Calculated properties

PET-OMAD-S (machine-learned potential) predicts that rock salt lutetium monosulfide has an average volume per atom of 18.8 Å³ per atom. Experimentally, it has a volume of 18.82 Å³/atom (diffraction).

SevenNet-0 (machine-learned potential) gives K$_{4}$NaCuSb$_{2}$ (space group R-3m) an average volume per atom of 34.4 Å³ per atom.

GGA-PBE gives In$_{6}$PNAs$_{2}$Sb$_{2}$ (space group P1) an average volume per atom of 28.3 Å³ per atom.

r²SCAN gives Cs (space group Im-3m) an average volume per atom of 122.0 Å³ per atom. Measurements on Cs (Im-3m) find a volume of 110.45 Å³/atom (5 K, diffraction).

LDA gives AlGaNP (space group Pmn2$_{1}$) an average volume per atom of 14.8 Å³ per atom.

GGA-PBEsol predicts that ordered In$_{0.2}$Ga$_{0.4}$Al$_{0.4}$As$_{0.2}$Sb$_{0.8}$ (space group C2) has an average volume per atom of 28.6 Å³ per atom.

GGA-PBEsol predicts that CuGaOS (space group P3m1) has an average volume per atom of 14.8 Å³ per atom.

PET-MAD-S 1.6 (machine-learned potential) predicts that RuIrGe$_{2}$ (space group Pmn2$_{1}$) has an average volume per atom of 14.9 Å³ per atom.